DFT results

| Formula | Symmetry | System | Method | Remark | Result | measured |
|---|---|---|---|---|---|---|
| Ta2O5 | Pmmn | +1.5% uniaxial strain along [010], other dimensions held | GGA-PBE | - | hole mass (harmonic mean over directions) 2.298 m_e; energy relative to the unstrained cell 3.059 meV/atom; uniaxial stress, positive in tension 4.941 GPa | - |
| ordered Sn0.125Si0.375Ge0.5 | Pmm2 | -1.5% biaxial strain parallel to (001) | GFN1-xTB (tight binding) | - | volume 23.8 Å³ per atom | - |
| Ga2HfZrP4F2 | Imm2 | external pressure of 6 GPa | PET-OMAD-S+D3(BJ) (machine-learned potential) | - | volume 17.1 Å³ per atom | - |
| Heusler Co2MnSb | - | - | rSCAN | doubtful | density of states within about 0.2 eV of the Fermi level 0.201 states/eV per atom; spin polarisation near the Fermi level 99.15 % | - |
| Zr4Nb2CN5 | Pm | - | GGA-PBEsol | - | volume 11.5 Å³ per atom | - |
| ordered Mg0.5Zn0.5O | P3m1 | +1.5% biaxial strain parallel to (0001) | PET-MAD-S 1.6 (machine-learned potential) | - | volume 12.1 Å³ per atom | - |
| wurtzite BAs | P63mc | +1% biaxial strain parallel to (0001) | GGA-PBE | - | energy relative to the unstrained cell 3.065 meV/atom; mean in-plane stress, positive in tension 3.502 GPa | - |
| cubic SrCl2 | - | biaxially strained by +2% in the (001) plane, cell otherwise fixed | GW (G0W0 from PBE) | - | theoretical band gap 7.41 eV | unstrained SrCl2 (Fm-3m): band gap 7.5 eV |
| Ge | P43212 | -1.2% [110] uniaxial strain | GGA-PBE | without LO-TO splitting | top optical phonon 273 cm⁻¹ | unstrained Ge (diamond, Fd-3m): highest zone-centre phonon 300.7 cm⁻¹ (single crystal, 298 K, Raman scattering) |
| InB5N5P | Cm | - | r2SCAN+D3(BJ) | doubtful: it includes the strain energy of another functional's geometry | energy of formation -0.94 eV per atom | - |
| trigonal Se | - | - | GGA-PBE | doubtful | volume 29.6 Å³ per atom | volume 27.26 Å³/atom (diffraction) |
| CdCoF4 | Cmmm | shear strain of +1.5% between the [001] and [100] directions | GGA-PBEsol | - | mean distance to the nearest neighbour 2.054 Å; shortest distance from Co to its first shell of neighbours 1.985 Å; longest distance from Co to its first shell of neighbours 2.077 Å | - |